Simulation summary

According to DFT (LDA), C29H23OP [Cc] (at 0.5 GPa) has a volume of 9 Å³ per atom. As measured, C29H23OP (Cc) at ambient pressure has a volume of 10.57 Å³/atom (273 K, diffraction).
According to PET-OMat-S (machine-learned potential), TaNi6Si [P4/mmm] has a shear modulus (Hill average) of 91.86 GPa, a Young's modulus (Hill average) of 241.8 GPa, an elastic constant C11 of 312.8 GPa, an elastic constant C12 of 170.4 GPa, an elastic constant C13 of 178.6 GPa and an elastic constant C33 of 294.1 GPa.
At the DFT (r2SCAN) level, orthorhombic YAlO3 (+2% biaxial strain in the (100) plane) shows an electron effective mass of 1.74 electron masses.
At the PET-OMat-S (machine-learned potential) level, Mo7Cu [I4/mmm] shows a bulk modulus of 221 GPa.
At the DFT (r2SCAN) level, Li3Cu3P2S8 [P1] (remark: doubtful: two programs disagree under PBEsol) shows an electron effective mass of 1.18 electron masses.
At the LAK level, Ta5Cr4 [I4/mmm] (-3% biaxial strain in the (110) plane) shows a density of states within about 0.2 eV of the Fermi level of 0.708 states/eV per atom.
According to SOGGA, Ti3NbW2Ag2 [Pmm2] (at 3 GPa) has a density of states within about 0.2 eV of the Fermi level of 0.932 states/eV per atom.
According to hybrid DFT (HSE06), Ca4TiN4 [P-1] (-3% uniaxial strain along [001], other dimensions held) has a calculated band gap of 2.6 eV.
At the PBEsol+D3(BJ) level, AgZnSeH [R-3m] shows a volume of 15 Å³ per atom.
According to PBEsol+SOC, Sc2Ru3Co [R-3m] (+2% uniaxial strain along [0001]) has a density of states within about 0.2 eV of the Fermi level of 0.926 states/eV per atom, a largest spin moment on one atom of 0.448 μB and a largest orbital moment on one atom, in size of 0.053 μB.
According to DFT (r2SCAN), Cs2IrCl4IBr [I4mm] has a density of states within about 0.2 eV of the Fermi level of 0.632 states/eV per atom, a spin polarisation near the Fermi level of -92.13 % and a largest spin moment on one atom of 0.580 μB.
At the DFT (PBEsol) level, ordered MgPbP1.5As0.5 [C2] (remark: doubtful: the gap is so narrow that the bands may be inverted) shows an electron effective mass of 0.04 electron masses.
According to rVV10, TiBrI2 [Ama2] (+2% uniaxial strain along [010]) (remark: doubtful: the k-mesh, or the interpolation on it, may be too coarse) has a magnetic moment of 0.0 μB per atom.
According to r²SCAN+rVV10, Ca2CrO3Cl [P4/nmm] has a lowest optical phonon at the zone centre (negative if imaginary) of 59.39 cm⁻¹.
At the DFT (PBEsol) level, Sc2Co3Ir3B4 [P6/mmm] (+1.12% shear strain between [1-100] and [0001]) shows a calculated band gap of 0.0 eV.
According to DFT (PBEsol), NiIn4Ag [P4/mmm] has a volume of 20 Å³ per atom.
At the DFT (r2SCAN) level, triclinic CaGe2O5 (+1% biaxial strain in the (010) plane) shows a calculated band gap of 3.2 eV.
At the HSE06+D3(BJ) level, Ta2GeSeTe [P3m1] shows a calculated band gap of 0.0 eV.
At the DFT (PBEsol) level, BaPbHgO2Cl2 [Cm] shows a lowest optical phonon at the zone centre (negative if imaginary) of 52.90 cm⁻¹, a mean electronic relative permittivity of 4.463 and a long-wavelength refractive index (mean over directions) of 2.113.
According to hybrid DFT (HSE06), InGa2Al3As6 [P3m1] (+1.6% uniaxial strain along [11-20], other dimensions held) has a calculated band gap of 1.3 eV.
According to DFT (r2SCAN), ZrNbMo2Si2 [Pmn21] has a bulk modulus of 205 GPa.
According to HISS+SOC, C4H20B4Br2N2O6 [P-1] (at 3 GPa) (remark: doubtful) has an electron effective mass of 7.44 electron masses.
According to DFT (LDA), MnGaGe [P4/nmm] (spins ferromagnetic) has a density of states within about 0.4 eV of the Fermi level of 0.658 states/eV per atom and a spin polarisation near the Fermi level of -13.93 %.
According to PET-OMat-S (machine-learned potential), RbCrSe2O8 [P-3] has a lowest optical phonon at the zone centre (negative if imaginary) of 47.10 cm⁻¹.
According to DFT (PBEsol), MnGe2SSe2 [Imm2] (remark: doubtful: the gap is so narrow that the bands may be inverted) has an electron effective mass of 0.16 electron masses.
According to DFT (LDA), CdSiAs2 [Amm2] (remark: doubtful: it includes the strain energy of another functional's geometry) has an energy relative to the I-42d order of 127.0 meV/atom.
According to DFT (PBEsol), rock-salt InSb [Fm-3m] (at 1 GPa) has a volume of 27 Å³ per atom. Experiment gives InSb (F-43m) at ambient pressure a volume of 33.85 Å³/atom (diffraction).
According to DFT (r2SCAN), AlGaSSe2 [Pmm2] has a formation energy of -0.9 eV per atom.
At the DFT (PBEsol) level, Rh4Zn3As [I4/mmm] shows an elastic constant C33 of 287.2 GPa, an elastic constant C44 of 84.17 GPa, a Poisson's ratio (Hill average) of 0.327, a longitudinal speed of sound in a polycrystal of 5.401 km/s, a transverse speed of sound in a polycrystal of 2.740 km/s and an elastic Debye temperature of 386.2 K.
At the DFT (r2SCAN) level, pyrochlore Lu2Sn2O7 (at 4 GPa) shows a calculated band gap of 3.6 eV.
According to PET-OMat-S (machine-learned potential), NbV2Sn6 [C222] has a formation energy of 0.1 eV per atom.
At the HSEsol+SOC level, W2Ru5Cu [Amm2] shows a volume of 13 Å³ per atom.